Computed values

Task: estimate the AM05 result for In3GaTe4 (I-42m).
Answer: computed electronic band gap 0.00 eV

Q: What does GLLB-SC give for SnSiS2Se2 (No. 5)?
A: The computed electronic band gap is 2.97 eV.

Task: estimate the AM05 result for In2TeSe(110) (No. 123) (6.1 Å film).
Answer: computed electronic band gap 0.00 eV

Task: estimate the GGA-PBEsol result for PdIn (No. 221).
Answer: computed electronic band gap 0.00 eV
As measured, it has a band gap of 0 eV (B2, a metal, no gap).

Task: estimate the HSE06@PBE result for Mg4ZnO5 (Immm).
Answer: computed electronic band gap 4.97 eV

Task: estimate the DFT-LDA result for SnGeTe2(110) (No. 123) (12.2 Å film).
Answer: computed electronic band gap 0.34 eV

Task: estimate the GW (G₀W₀@PBEsol) result for AgGaSeS (No. 24).
Answer: computed electronic band gap 1.36 eV
In experiments on AgGaSeS (alloy, I-42d), the band gap is 2.33 eV (nanostructure, UV-vis absorption edge extrapolation).

Task: estimate the HSE result for wurtzite aluminium nitride(10-10) (No. 186) (10.8 Å film).
Answer: computed electronic band gap 3.81 eV
As measured, bulk AlN (wurtzite, P63mc) has a band gap of 6.2 eV (300 K, direct).

Task: estimate the PBEsol0 result for Ba2TiSnO6 (No. 225).
Answer: computed electronic band gap 5.30 eV

Q: What does PBE+D3 give for Cd2AsBr(11-20) (No. 156) (9.0 Å film)?
A: The computed electronic band gap is 0.85 eV.

Task: estimate the HSE result for Sc3InN4 (P2/c).
Answer: computed electronic band gap 2.21 eV

Q: What does AM05 give for Nb4CoSi(101) (No. 124) (7.7 Å film)?
A: The computed electronic band gap is 0.00 eV.
Experimentally, bulk Nb4CoSi (P4/mcc) has a band gap of 0 eV (a metal, no gap).

Task: estimate the r²SCAN result for YNbO4 (P2/c).
Answer: computed electronic band gap 3.79 eV
When YNbO4 (monoclinic fergusonite, C2/c) is measured, the band gap is 4.55 eV (powder, UV-vis diffuse reflectance).

Task: estimate the DFT-LDA result for a (100) slab of Ta3B2 (about 9 Å thick, with V for the outermost Ta).
Answer: computed electronic band gap 0.00 eV

Q: What does PBE+D3 give for Al3AsSb2(010) (No. 44) (6.4 Å film)?
A: The computed electronic band gap is 0.24 eV.

Q: What does rSCAN give for germanium-I (remark: doubtful: the result may owe much to the strain of another method's geometry)?
A: The computed electronic band gap is 0.00 eV.